Calculated properties

## TiVSi<sub>4</sub>(0 1 0) surface (Amm2, orthorhombic), 3.4 Å thick layer
WC results
work function: 4.56 eV

## In<sub>2</sub>AlGaPAs<sub>3</sub> (Pmm2, orthorhombic)
PBEsol results
transverse elastic wave velocity in the polycrystal: 2.648 km s⁻¹
Θ<sub>D</sub> (elastic): 301.6 K

## InGaS2 (Pmn21), (100) surface, 3.8 Å film
WC results
E<sub>vac</sub> − E<sub>VBM</sub>: 5.68 eV

## LuNaSSe (I41md), (110) surface, 11.9 Å film
r2SCAN results
surface energy: 0.74 J/m^2

## ordered Sc<sub>0.75</sub>In<sub>0.25</sub>N (I4/mmm, tetragonal)
PBEsol results
lattice parameter along the a axis: 4.511 angstrom
unit-cell edge length c: 9.057 angstrom

## Ba<sub>2</sub>AlSb (Amm2, orthorhombic), V<sub>Ba</sub><sup>×</sup> (next to 4 Al, 8 Ba and 3 Sb), 32 atoms per supercell
PBE results
remark: doubtful: the average over energy may be far from the value at the Fermi level itself, and can even change the other way
N(E) within ~0.4 eV of E<sub>F</sub>: 0.699 states/eV per atom

## ordered Ge<sub>0.5</sub>Si<sub>0.5</sub>O<sub>2</sub> (Cmmm, orthorhombic)
PBEsol results
lattice parameter along the a axis: 6.062 angstrom
lattice parameter b: 6.129 angstrom
unit-cell edge length c: 2.785 angstrom

## Pt5AgCu3Al3 (P2/m)
PBE results
N(E) within ~0.4 eV of E<sub>F</sub>: 0.219 states/eV per atom

## WN (P63mc)
LDA results
atomic volume: 11.4 Å^3/atom
measured: WN (P-6m2): volume 10.23 Å³/atom (diffraction)

## GeSi3 (Pmc21), (010) surface, 13.4 Å film, hydrogen-capped
LDA results
electron affinity (EA): 3.90 eV

## Sn<sub>3</sub>S<sub>5</sub>Se (Cm, monoclinic), isolated sheet, 2 monolayers
LDA results
remark: doubtful
electron affinity (EA): 5.31 eV

## La<sub>3</sub>VO<sub>6</sub> (P-62m, hexagonal)
r2SCAN results
atomic volume: 20.1 Å^3/atom

## Ir<sub>3</sub>Te<sub>2</sub>Se<sub>4</sub> (Cm, monoclinic)
rSCAN results
N(E) within ~0.4 eV of E<sub>F</sub>: 0.218 states/eV per atom

## Pd4Pt2Ge3 (Amm2)
r2SCAN results
E<sub>f</sub>: -0.51 eV/atom

## InGaSSe, isolated sheet
PBEsol results
E<sub>vac</sub> − E<sub>VBM</sub>: 5.84 eV

## Fe<sub>2</sub>CoNi (Pmm2, orthorhombic), Al<sub>Ni</sub> (next to 3 Co, 8 Fe and 1 Ni), 1/6 substitution
PBEsol results
N(E) within ~0.4 eV of E<sub>F</sub>: 1.102 states/eV per atom
total spin moment m<sub>s</sub> of the cell: 39.66 Bohr magnetons
maximum local spin moment: 2.402 Bohr magnetons

## TiGa<sub>3</sub>(1 1 1) surface (Pm-3m, cubic), 11.4 Å thick layer
LDA results
remark: doubtful: it includes the strain energy of another functional's geometry
surface energy: 0.75 J/m^2

## CdZnIn<sub>4</sub>O<sub>8</sub> (F-43m, cubic)
PBEsol results
lattice parameter along the a axis: 9.078 angstrom

## A15 Ta3Au (Pm-3n)
PET-MAD-S 1.6 (machine-learned potential) results
atomic volume: 17.7 Å^3/atom
measured: volume 17.78 Å³/atom (diffraction)

## Li2NbBiO6 (R-3)
HSE03 results
calculated E<sub>g</sub>: 2.60 eV

## AgHf2Sb3 (P-4m2)
PBEsol results
lattice parameter along the a axis: 3.952 angstrom
unit-cell edge length c: 8.483 angstrom

## Zr3S4Se2, neutral Se vacancy in a sheet, 27-atom cell, from the pure elements
MACE-MPA-0 (machine-learned potential) results
formation energy: 2.06 eV

## Ga<sub>4</sub>Al<sub>2</sub>SbPAs<sub>4</sub> (C2, monoclinic)
r2SCAN results
remark: doubtful: it includes the strain energy of another functional's geometry
E<sub>f</sub>: -0.47 eV/atom

## Ba2CdAs2 (Cmc21), (100) surface, 6.8 Å film
r2SCAN results
remark: doubtful: it includes the strain energy of another functional's geometry
surface energy: 0.82 J/m^2

## Cs<sub>2</sub>O<sub>6</sub>BrCl(0 1 0) surface (Cm, monoclinic), 9.6 Å thick layer
PBEsol results
surface energy: 0.15 J/m^2

## PtPdTe4 (P21/c)
HSE06 results
calculated E<sub>g</sub>: 0.00 eV

## Fe<sub>2</sub>GaN<sub>3</sub> (Imm2, orthorhombic)
PBE results
E<sub>f</sub>: -0.01 eV/atom

## zinc silicon nitride (ZnSiN<sub>2</sub>) (R3m, rhombohedral), (11-20)-oriented surface, 4.6 Å thick layer
PBE results
surface energy: 1.27 J/m^2

## rhombohedral lanthanum aluminum oxide (R-3c, rhombohedral)
LAK results
E<sub>f</sub>: -3.67 eV/atom
measured: formation enthalpy -3588 kJ/mol for La2Al2O6 (298 K)

## 2-MnP4 (P-1), (010) surface, 10.8 Å film
PBE results
remark: doubtful
mean distance to the closest neighbouring atom: 2.203 angstrom
slab thickness d between the centres of the outermost atoms: 9.084 angstrom
minimum distance between any two atoms: 2.131 angstrom

## gamma-TiCu(1 0 0) surface (P4/nmm, tetragonal), 6.2 Å thick layer
PBE results
work function: 3.59 eV

## RuRh(11-20) surface (R-3m, rhombohedral), 8.0 Å thick layer
PW91 results
N(E) within ~0.2 eV of E<sub>F</sub>: 1.442 states/eV per atom